DFT results

r²SCAN run on Ta3Mo2 in R-3m finished: cell volume per atom = 17 Å^3/atom
r²SCAN run on Zr5O2N4 in C2/m, no spin finished: cell volume per atom = 13 Å^3/atom
r²SCAN run on CALYO in I4mm finished: cell volume per atom = 11 Å^3/atom
r²SCAN run on Ni5Si in Cmmm finished: cell volume per atom = 10 Å^3/atom
r²SCAN run on Ni3Ir in Pnma finished: cell volume per atom = 12 Å^3/atom
r²SCAN run on Zn15AuO12S4 in Cm finished: cell volume per atom = 14 Å^3/atom
r²SCAN run on YNiRh2B in P4/mmm finished: cell volume per atom = 14 Å^3/atom
r2SCAN+rVV10 run on HfZr3O in R3 finished: cell volume per atom = 19 Å^3/atom
r²SCAN run on ErIrGa in Pnma finished: cell volume per atom = 18 Å^3/atom
r²SCAN run on TmRuP in Pnma finished: cell volume per atom = 16 Å^3/atom
r²SCAN run on CoAuTe4 in P2/m finished: cell volume per atom = 26 Å^3/atom
r²SCAN run on Cd2GeSiP4 in I-4 finished: cell volume per atom = 22 Å^3/atom
r2SCAN+rVV10 run on CsSb2O4(PO4) in C2/m finished: cell volume per atom = 16 Å^3/atom; vs expt.: volume 15.97 Å³/atom (diffraction)
r²SCAN run on A15 Nb3Pb finished: cell volume per atom = 19 Å^3/atom; vs expt.: volume 18.30 Å³/atom (diffraction)
r²SCAN run on ScIn17Al6O36 in P1 finished: cell volume per atom = 12 Å^3/atom
r2SCAN+rVV10 run on GeAsTe3 in P2_1/m finished: cell volume per atom = 29 Å^3/atom
r2SCAN+U run on Li2MnF4 in C2/c finished: cell volume per atom = 11 Å^3/atom
r²SCAN run on Ti16C5N3 in R-3m finished: cell volume per atom = 13 Å^3/atom
r2SCAN+U run on tephroite (manganese orthosilicate) finished: cell volume per atom = 12 Å^3/atom; vs expt.: volume 11.62 Å³/atom (diffraction)
r2SCAN+rVV10 run on Sm10Te19 in P42/n finished: cell volume per atom = 30 Å^3/atom
r2SCAN+rVV10 run on Sc2Zr in C2/m finished: cell volume per atom = 24 Å^3/atom
r2SCAN+rVV10 run on La2SbCl2 in P-3m1 finished: cell volume per atom = 30 Å^3/atom
r2SCAN+rVV10 run on ordered Mg0.2Hg0.8S in I-4m2 finished: cell volume per atom = 25 Å^3/atom
r2SCAN+rVV10 run on KInSe2 in Fdd2 finished: cell volume per atom = 31 Å^3/atom; vs expt.: KInSe2 (C2/c): volume 31.17 Å³/atom (diffraction)